First-principles data

Task: estimate the PBEsol result for tetragonal IrNiCu4 (space group P4/mmm, no. 123).
Answer: volume 11.7 Å^3/atom

Task: estimate the AM05 result for MgHfZnGa (space group Pmmm) (+2.25% biaxial strain in the (010) plane).
Answer: volume 17.6 Å^3/atom

Q: What does r2SCAN+SOC give for monoclinic Ag2HgGeSe3Te (space group Cm, no. 8) (under 1 GPa)?
A: The volume is 27.1 Å^3/atom.

Task: estimate the r²SCAN result for rhombohedral RbRhSe2 (space group R-3m, no. 166).
Answer: volume 24.1 Å^3/atom

Task: estimate the PBEsol result for monoclinic K2HfF4BrCl (space group Cm, no. 8).
Answer: volume 21.7 Å^3/atom

Task: estimate the HSE06 result for tetragonal AgZn2BO4 (space group I-42m, no. 121).
Answer: volume 10.5 Å^3/atom

Q: What does r²SCAN give for NaAg3TiS4 (space group P-43m) (remark: doubtful: two programs disagree under PBEsol)?
A: The volume is 24.2 Å^3/atom.

Q: What does r²SCAN give for chalcopyrite CdSnSb2?
A: The volume is 35.0 Å^3/atom.

Task: estimate the r²SCAN result for tetragonal Rh2ZnIn (space group P4/mmm, no. 123) ((110) plane strained biaxially by -2%).
Answer: volume 14.5 Å^3/atom

Q: What does PET-MAD-S 1.6 (machine-learned potential) give for KAg3Se2 (space group P-3m1)?
A: The volume is 29.7 Å^3/atom.
In the lab, KAg3Se2 (C2/m) shows a volume of 23.98 Å³/atom (diffraction).

Q: What does PET-OMat-S+D3(BJ) (machine-learned potential) give for triclinic BeInAlTeSe3 (space group P1, no. 1) (under 1.5 GPa)?
A: The volume is 24.4 Å^3/atom.

Q: What does PBEsol give for trigonal RhAg2CuAl4 (space group P3m1, no. 156)?
A: The volume is 15.4 Å^3/atom.

Q: What does HSE12s give for monoclinic BaBiO3 (space group C2/m) (+2% biaxial strain in the (001) plane)?
A: The volume is 16.5 Å^3/atom.
In experiments on unstrained BaBiO3 (C2/m), the volume is 16.51 Å³/atom (diffraction).

Task: estimate the rVV10 result for AgAuS2 (space group C2/m) (-1% uniaxial strain along [100]).
Answer: volume 21.2 Å^3/atom

Q: What does HSE06 give for triclinic LiAgIn2SeS3 (space group P1, no. 1)?
A: The volume is 24.6 Å^3/atom.

Q: What does MACE-MPA-0 (machine-learned potential) give for ZnGeO3 (space group P-1)?
A: The volume is 14.6 Å^3/atom.